## C10H22MnN4O16P4 [P-1], at 2.5 GPa
rVV10 results
volume: 8.7 Å³/atom
measured: C10H22MnN4O16P4 (P-1) at ambient pressure: volume 9.59 Å³/atom (291 K, diffraction)

## CsSiS3 [P-1]
r2SCAN results
volume: 28.4 Å³/atom

## C15 LaNi2 [Fd-3m]
MACE-MPA-0 (machine-learned potential) results
volume: 16.6 Å³/atom
measured: volume 16.56 Å³/atom (diffraction)

## Hf2N [P42/mnm]
PET-MAD-S 1.6 (machine-learned potential) results
volume: 15.3 Å³/atom

## Mg2SnSe4 [Fd-3m]
LAK results
volume: 25.4 Å³/atom

## Ba3ZnAs2O [P4/mmm], at p = 0.5 GPa
r2SCAN results
volume: 32.8 Å³/atom

## γ′-Co4N, at p = 12 GPa
vdW-DF2 results
volume: 10.5 Å³/atom

## As2O3 [R3m], under uniaxial strain of -2% in the [1-100] direction
HSE06+D3 results
volume: 18.3 Å³/atom
measured: unstrained As2O3 (P21/c): volume 16.56 Å³/atom (diffraction)

## InGeTe3 [R-3], biaxially strained by -4.5% in the (0001) plane
PET-MAD-S 1.6+D3(BJ) (machine-learned potential) results
volume: 29.3 Å³/atom

## HfZrPtS6 [P3m1]
rev-vdW-DF2 results
volume: 21.0 Å³/atom

## Ag2CuAlSe4 [I-4]
PET-MAD-S 1.6 (machine-learned potential) results
volume: 23.8 Å³/atom

## Ta3Pd [Cmmm], at p = 8 GPa
HSE06 results
volume: 16.5 Å³/atom

## As4Al2NSb5 [Pm]
PBEsol results
volume: 25.1 Å³/atom

## FeRh2In [P4/mmm], ordered P4/mmm structure with 33% unlike-atom pairs
PET-OMat-S (machine-learned potential) results
volume: 15.2 Å³/atom

## Ag2HgSnS2Te2 [Fmm2]
PET-MAD-S 1.6 (machine-learned potential) results
volume: 29.1 Å³/atom

## Cs2CoSeSF [Cm]
r2SCAN results
volume: 23.3 Å³/atom

## Xe [P63/mmc]
PBEsol+D3 results
volume: 53.5 Å³/atom

## GaB3N4 [Imm2], at 8 GPa
r2SCAN+D4 results
volume: 9.1 Å³/atom

## Ba2LaTaO6 [P21/c]
PBEsol results
volume: 15.9 Å³/atom

## W4AuGeC2 [P-6m2]
rMS-RPBEl results
volume: 13.6 Å³/atom

## Ti2Ru7 [Fmmm], under uniaxial strain of +1% in the [001] direction
HSE06 results
volume: 14.4 Å³/atom

## TiIr [Pm-3m]
r2SCAN results
volume: 15.0 Å³/atom
measured: TiIr (P4/mmm): volume 15.21 Å³/atom (diffraction)

## Mg2Ge [Pnma], -0.8% biaxial strain in the (001) plane
CHGNet 0.3.0 (machine-learned potential) results
volume: 20.4 Å³/atom

## V4CrMo [Cmmm]
PBEsol results
volume: 13.0 Å³/atom

## Cs2Rb2HgSb2 [R-3m], biaxially strained by +1% in the (0001) plane
PBEsol results
volume: 51.4 Å³/atom

## Mg2PbHg4Te7 [R3m]
PET-MAD-S 1.6 (machine-learned potential) results
volume: 36.5 Å³/atom

## Y2PdCu3Ga4 [P-4m2]
HSE12s results
volume: 17.5 Å³/atom

## TiVCr2N4 [Pmmm]
PBEsol results
remark: doubtful
volume: 8.7 Å³/atom

## B2 PuS
LDA results
volume: 18.4 Å³/atom
measured: PuS (Fm-3m): volume 21.21 Å³/atom (diffraction)

## Ge5S2SeTe2 [I4mm]
PBEsol results
volume: 23.0 Å³/atom

## Lu2CN2O2 [P-3m1]
SevenNet-l3i5 (machine-learned potential) results
volume: 13.2 Å³/atom

## Al2ZnSnN4 [Pm]
PET-OMAD-S (machine-learned potential) results
volume: 11.9 Å³/atom